Calculated properties

formula  symmetry  case  functional  remark  result  measured
(11-20) LaTaSi3 surface  P63/mmc  12.4 Å film  DFT (r2SCAN)  -  mean distance to the nearest neighbour 2.556 Å; distance between the film's outermost nuclei 11.76 Å; shortest distance between two atoms 2.349 Å  -
A15 trichromium silicide  -  silver at the chromium position (Ag_Cr), 1 in 24  DFT (PBEsol)  -  density of states within about 0.4 eV of the Fermi level 0.755 states/eV per atom  -
Hf3SiC  Cmcm  -  r2SCAN+SOC  -  density of states within about 0.2 eV of the Fermi level 0.473 states/eV per atom  -
osmium monosilicide  Pm-3m  ruthenium at the osmium position (Ru_Os), 1 in 16  WC  -  density of states within about 0.4 eV of the Fermi level 0.157 states/eV per atom  -
ilmenite-type zinc metagermanate  R-3  cobalt at the zinc position (Co_Zn), 25% Co  PBEsol+DMFT  -  largest lasting moment of a d shell in the paramagnet 2.881 μB; largest instantaneous moment of a d shell 2.903 μB  -
CaMg2CdTe3Se  Immm  -  DFT (PBEsol)  -  mean distance from Te to its 6 nearest neighbours 3.008 Å  -
Ti2MnIr2CoAl2  P-4m2  iron at the manganese position (Fe_Mn), 1 in 4  r2SCAN+rVV10  doubtful: it includes the strain energy of another functional's geometry  substitution energy -1.0 eV  -
In2AlAsSb2  I-4m2  neutral indium interstitial (In_i), 30-atom cell, from the pure elements  DFT (r2SCAN)  -  formation energy 2.3 eV  -
ScTiAl6  P4/mmm  neutral aluminum-on-titanium antisite defect (Al_Ti), 64-atom cell  DFT (r2SCAN)  -  mean outward shift of the defect site's first shell of neighbours -0.013 Å; largest shift of a host atom 0.042 Å  -
VFe2Ni  P4/mmm  neutral hydrogen interstitial (H_i), 32-atom cell, from the pure elements  r2SCAN+rVV10  doubtful: it includes the strain energy of another functional's geometry  formation energy 0.0 eV  -
Ta2Nb3Fe  Cm  -  DFT (PBEsol)  -  density of states within about 0.4 eV of the Fermi level 0.874 states/eV per atom; spin polarisation near the Fermi level 1.07 %; shear modulus (Hill average) 62.96 GPa; Young's modulus (Hill average) 171.2 GPa; highest zone-centre vibration of the computed cell 241.2 cm⁻¹; largest spin moment on one atom 0.449 μB  -
BaAu3Tl3  Pmmn  -  HISS  -  density of states within about 0.4 eV of the Fermi level 0.343 states/eV per atom  -
V3Mo2Al  P4/mmm  -  hybrid DFT (HSE06)  -  density of states within about 0.4 eV of the Fermi level 0.541 states/eV per atom  -
(11-20) TiIrGe surface  P-6m2  8.5 Å film  HSEsol  -  calculated band gap 0.0 eV  bulk TiIrGe (Pnma): band gap 0 eV (a metal, no gap)
Ba2Ag2AsSb  P-6m2  -  DFT (PBEsol)  without LO-TO splitting  highest zone-center phonon 170 cm-1  -
TiTaRu2  Cmmm  -  r2SCAN-L  -  density of states within about 0.4 eV of the Fermi level 1.029 states/eV per atom  -
TaW2MoP4  P-6m2  -  HISS  -  density of states within about 0.2 eV of the Fermi level 0.299 states/eV per atom  -
(110) TiTaWRu surface  P4mm  8.9 Å film  DFT (r2SCAN)  -  mean distance to the nearest neighbour 2.648 Å; distance between the film's outermost nuclei 6.649 Å; shortest distance between two atoms 2.583 Å  -
(110) AgCu2Zn3 surface  P4/mmm  4.0 Å film  N12  doubtful: it includes the strain energy of another functional's geometry  surface energy 1.2 J/m2  -
(100) Ruddlesden-Popper distrontium titanate surface  I4/mmm  7.7 Å film  MS-B86bl  doubtful: it includes the strain energy of another functional's geometry  surface energy 0.9 J/m2  -
osmium ditelluride  -  (010) film, about 13 Å thick, with Se for the outermost Te  DFT (PBEsol)  -  mean distance to the nearest neighbour 2.562 Å; height between the outermost atoms 10.92 Å; distance from a replaced site to the nearest atom of the rest of the film 2.488 Å  -
V6IrAu  Pm-3  -  SOGGA  -  formation energy -0.3 eV/atom  -
CmPd3  -  (111) film, about 7 Å thick, with Pb for the outermost Cm  DFT (PBEsol)  -  work function 4.5 eV  -
(101) Ti2MoGe2 surface  P4/mbm  12.3 Å film  HSE12  -  work function 4.0 eV  -
B5N2PAs2  Cm  -  GW (G0W0 from r2SCAN)  -  calculated widest gap near the Fermi level 1.468 eV; calculated gap between filled and empty levels 1.468 eV  -
MnIrCoAl  F-43m  neutral Ir vacancy, 32-atom cell  TM  -  density of states within about 0.4 eV of the Fermi level 0.677 states/eV per atom; spin polarisation near the Fermi level 55.22 %; net spin moment of the cell 29.57 μB; largest spin moment on one atom 3.033 μB  -
Au3Ag7In2  P3m1  neutral In vacancy (next to 3 Ag, 3 Au and 6 In), 48-atom cell  DFT (r2SCAN)  -  mean outward shift of the defect site's first shell of neighbours -0.004 Å; largest shift of a host atom 0.744 Å  -
Sr2Pt2Pd2P3  I-4m2  -  PET-MAD-S 1.6 (machine-learned potential)  -  volume 19 Å³/atom  -
FeIrCo4  Pmmm  -  DFT (PBEsol)  not the ground state  lowest optical phonon at the zone centre (negative if imaginary) 93.73 cm⁻¹  -
(11-20) PdAuSnSb surface  P3m1  8.4 Å film  SevenNet-l3i5 (machine-learned potential)  -  surface energy 0.5 J/m2  -
BaCuAlSi2  I-4m2  -  DFT (r2SCAN)  -  volume 20 Å³/atom  -
CsSnSb  C2/m  neutral vacant tin site (Va_Sn), 36-atom cell  hybrid DFT (HSE06)  -  density of states within about 0.4 eV of the Fermi level 0.228 states/eV per atom  -